When MoWSi₄ [C2/m] is calculated with DFT-LDA, the D(E) averaged from about 0.2 eV below to about 0.2 eV above E_F is 0.084 states/eV per atom.
When GePbCSn [R3m] is calculated with DFT-LDA, the D(E) averaged from about 0.2 eV below to about 0.2 eV above E_F is 0.281 states/eV per atom.
When CuFe [R3̄m] is calculated with WC, the D(E) averaged from about 0.2 eV below to about 0.2 eV above E_F is 0.831 states/eV per atom, the mean carrier speed at the Fermi energy is 3.877 10⁵ m/s, the spin polarization P close to the Fermi level is -48.14 % and the largest local magnetic moment (spin contribution) is 2.435 Bohr magnetons. Experiment gives Fe0.5Cu0.5 (alloy, Fm-3m) an ordered moment of 2.35 μB (for Fe, low-temperature saturation magnetization).
We ran DFT (PBE) on δ2-molybdenum mononitride and found that its D(E) averaged from about 0.2 eV below to about 0.2 eV above E_F is 0.466 states/eV per atom and its mean carrier speed at the Fermi energy is 6.965 10⁵ m/s.
When PbCr₃ [Pm3̄n] (on the lattice of Cr3Ga) is calculated with LAK, the D(E) averaged from about 0.2 eV below to about 0.2 eV above E_F is 0.831 states/eV per atom and the largest local magnetic moment (spin contribution) is 0.000 Bohr magnetons.
When WSi₃C₄ [P3m1] is calculated with r2SCAN meta-GGA, the D(E) averaged from about 0.2 eV below to about 0.2 eV above E_F is 0.257 states/eV per atom.
When Sn₃Co₂Fe [Cmmm] (-0.5% uniaxial strain along [100]) is calculated with DFT (PBE), the D(E) averaged from about 0.2 eV below to about 0.2 eV above E_F is 0.981 states/eV per atom, the spin polarization P close to the Fermi level is -58.74 % and the largest local magnetic moment (spin contribution) is 1.434 Bohr magnetons.
We ran r2SCAN meta-GGA on SnPtLu [P6̄2m] and found that its D(E) averaged from about 0.2 eV below to about 0.2 eV above E_F is 0.292 states/eV per atom.